Formula; Space group; Case; Method; Remark; Result; measured
Fe4Co3NiB4; Amm2; neutral Co vacancy (next to 4 B, 4 Co, 4 Fe and 3 Ni), 36-atom cell; BEEF-vdW; -; "mean density of states in a window of roughly ±0.4 eV centred on EF 0.845 states/eV per atom; spin polarization near EF -37.49 %; total magnetic moment per cell 32.38 μ_B; largest single-site spin moment (m_max) 2.117 μ_B"; -
TiCo2Cu; P4/mmm; neutral Co vacancy, 32-atom cell, from the pure elements; DFT-PBEsol; -; defect formation enthalpy ΔHf 1.58 eV; -
In2Ga2AlSb5; I-4m2; Zn substituting for Ga, 1 in 6; DFT (r2SCAN); -; substitution energy 0.49 eV; -
PbCdSn2TeSe3; Pmmm; -; hybrid DFT (HSE06); doubtful: it includes the strain energy of another functional's geometry; ΔE_mix vs. Pmmm PbCdSn2Se4 and Pmmm PbCdSn2Te4 13.02 meV atom⁻¹; -
HfNi2Si2; I4/mmm, tetragonal; Bi_Ni defect, 1-in-10 replacement; DFT-PBEsol; -; substitution energy 5.68 eV; -
La3RhPt2In3; P31m, trigonal; Pb_In defect, 1-in-9 replacement; SevenNet-0 (machine-learned potential); -; substitution energy 0.16 eV; -
(110) Ti3Ir surface; Fm-3m, cubic; 6.6-Å-thick slab; DFT (r2SCAN); -; "mean NN distance 2.629 Å; height difference between the highest and lowest nuclei in the film 4.772 Å; separation of the closest pair of atoms 2.548 Å"; -
(001) Nb2NiGe2 surface; C2/m, monoclinic; 8.2-Å-thick slab; r2SCAN+rVV10; -; surface formation energy 2.17 J/m2; -
ordered ZnS0.75Se0.25; Cm, monoclinic; -; B1WC; -; median photon energy of the optical transitions 7.099 eV; -
Co5Al6; C2/m, monoclinic; Ga_Al defect (12-fold site), 1-in-18 replacement; hybrid DFT (HSE06); -; substitution energy 0.47 eV; -
L10 NbIr; -; -; PBEsol+DMFT; -; "maximum long-time d-shell magnetic moment in the paramagnetic phase 0.056 μ_B; max. instantaneous d moment 1.713 μ_B"; -
Zr3Ti2S10; C2/m; sheet, 2 layers; HISS; doubtful; electron band mass 0.62 m0; -
LaSc3As4Te4; Pm; -; DFT-PBEsol; -; formation energy -1.09 eV per atom; -
D011 NiAl3; -; Hg_Al defect (3-fold site), 1-in-24 replacement; DFT-PBEsol; -; mean density of states in a window of roughly ±0.4 eV centred on EF 0.307 states/eV per atom; -
La5SiTe4; I4/m, tetragonal; Ba_La defect (next to 2 Si and 4 Te), 1-in-20 replacement; DFT-PBEsol; -; substitution energy 0.29 eV; -
Ta7Mo; -; (100) film, thickness ≈ 9 Å, indexed as {110} in the underlying cubic cell, Mn substituted for the outermost Mo; hybrid DFT (HSE06); -; work function φ 4.78 eV; -
(001) CaCuBi surface; P4/nmm, tetragonal; 13.8-Å-thick slab; DFT-PBEsol; -; work function φ 2.63 eV; -
ordered Hf0.4Zr0.6C; C2/m, monoclinic; B_C defect (next to 4 Hf and 2 Zr), 1-in-15 replacement; DFT (r2SCAN); -; mean density of states in a window of roughly ±0.4 eV centred on EF 0.164 states/eV per atom; -
ordered Cs0.5Li0.5I; Immm, orthorhombic; neutral Va_Cs defect, 32 atoms per supercell, pure elements as reference; DFT-PBEsol; doubtful; defect formation enthalpy ΔHf 4.17 eV; -
Zr2TaSe6; -; sheet; DFT (r2SCAN); -; mean density of states in a window of roughly ±0.4 eV centred on EF 0.389 states/eV per atom; -
monoclinic ZrO2; -; -; DFT-PBEsol; -; "calculated widest gap in the density of states around EF 3.588 eV; calculated HOMO-LUMO gap 3.588 eV"; band gap = 5.5 eV
Zr5TiPd10; I4mm; -; DFT-PBEsol; -; "mean density of states in a window of roughly ±0.4 eV centred on EF 0.628 states/eV per atom; max. Γ phonon freq. (computed cell) 235.6 1/cm"; -
(001) Fe2Pd5 surface; C2/c, monoclinic; 10.5-Å-thick slab; DFT (r2SCAN); -; "mean density of states in a window of roughly ±0.2 eV centred on EF 0.704 states/eV per atom; spin polarization near EF -60.08 %; largest single-site spin moment (m_max) 3.431 μ_B"; -
ZrCu2Zn10; P-1, triclinic; Au_Zn defect (10-fold site), 1-in-20 replacement; r2SCAN+SOC; doubtful: it includes the strain energy of another functional's geometry; substitution energy -0.22 eV; -